LDA run on B2 CoFe (#221) finished: bulk modulus = 250 GPa; vs experimental value: bulk modulus = 188 GPa (300 K)